Cr2 Li1 O4 (P4122) by r2SCAN+U -> magnetic moment 0.71 μ_B/atom
Co1 Ta2 (Pnma) by GGA-PBE -> average volume per atom 15.7 Å³ per atom [experimental value: Co1 Ta2 (I4/mcm): volume 15.49 Å³/atom (diffraction)]
Bi2 K2 Pt1 (Cmcm) by r2SCAN with spin-orbit coupling -> spin splitting at the top of the valence band with the r2SCAN meta-GGA 0.000 meV, r2SCAN-calculated Rashba SOC parameter α of the VB edge 0.00 eV Å, conduction-band-edge spin splitting calculated with r²SCAN 0.000 meV, r2SCAN Rashba coefficient αR at the CBM 0.00 eV Å, valley splitting at the valence band maximum (r2SCAN) 0.000 meV
Cu1 F4 Na3 (R3m) by r2SCAN+rVV10 -> ΔHf -2.50 eV atom⁻¹
Ba4Cu3ReO12 (R-3m), double counting: following, kelvin: 600 by PBEsol+DMFT at 600 K, paramagnetic -> DMFT-calculated electronic gap of the paramagnet 0.0 eV, DMFT mass enhancement 1/Z 1.9, DMFT Sommerfeld coefficient per mole of formula units 47.2 mJ/(mol K²), maximum persistent local moment μ_loc (one Cartesian component, paramagnetic DMFT) 0.5 μB, maximum root-mean-square z component of the instantaneous local moment in DMFT 0.98 μB
Be1 O2 Rb2 (Ibam) by r²SCAN -> mass per unit volume 4.14 g cm⁻³, decomposition energy (negative if stable) 91 meV atom⁻¹, E_coh per atom 4.06 eV atom⁻¹
Fe3 Li2 O5 (P-1) by r²SCAN -> average volume per atom 9.1 Å³ per atom
Cs2NbVBr6 (P-3m1) by r2SCAN+U -> mass per unit volume 4.37 g cm⁻³
Ni1 O4 Te1 (Pnc2), start: HSE06 by DFT (HSE06) -> bandgap of the HSE06 calculation used as input to G0W0 2.50 eV
Cr4 Mn2 Se7 Te1 (R3m) by r²SCAN -> maximum local magnetic moment 4.27 μB, μ_0M_s 0.82 T, energy by which FM order is favored over the best competing order 8 meV per magnetic atom
K2 Li4 S3 (I4/mmm) by r2SCAN+rVV10 -> average volume per atom 19.1 Å³ per atom
SiOCl2 (C2/m) by r2SCAN+D4 -> magnetic moment 0.00 μ_B/atom
Ge1 Mn1 Nd1 (P4/nmm) by r²SCAN -> mass per unit volume 6.94 g cm⁻³, decomposition energy (negative if stable) -34 meV atom⁻¹, D(EF) 0.08 per eV per atom
Cl1 Co1 Se1 (P-3m1) by HSE06 -> computed electronic band gap 2.07 eV
Al2W3O12 (R32) by GGA-PBE -> mass per unit volume 4.94 g cm⁻³, decomposition energy (negative if stable) 53 meV atom⁻¹, E_coh per atom 6.47 eV atom⁻¹ [experimental value: Al2W3O12 (Pbcn): density 5080 kg/m³]
ordered Ge0.5Si0.5F4 (P-43m) by r2SCAN+D4 -> ΔHf -2.97 eV atom⁻¹
K1 O3 Ru1 (R-3), transition: Néel by r2SCAN linear response -> Curie-Weiss temperature from linear response -966 K, magnon band width W_mag (linear-response method) 218 meV, magnon velocity from linear response 78.5 km s⁻¹
Cs2NaSb (P63/mmc) by BEEF-vdW -> mass per unit volume 3.45 g cm⁻³
Fe1 S1 (C2) by r2SCAN+rVV10 -> ΔHf -0.47 eV atom⁻¹ [experimental value: Fe1 S1 (phase not stated): formation enthalpy -24.2 kcal/mol (298.15 K)]
Cs2 Ni1 O3 (Cmcm) by r2SCAN+rVV10 -> mass per unit volume 4.79 g cm⁻³, E_coh per atom 3.77 eV atom⁻¹
Br12 Cs4 Zr3 (R-3m) by r2SCAN+rVV10 -> ΔHf -1.80 eV atom⁻¹
Cl4 F2 Mo1 W1 (Cm) by r2SCAN+rVV10 -> ΔHf -1.60 eV atom⁻¹
O1 Se1 Sr1 Zn1 (P63mc) by r²SCAN -> average volume per atom 20.7 Å³ per atom
Cs1 O2 Tl1 (R-3m) by HSE06+D3 -> average volume per atom 17.4 Å³ per atom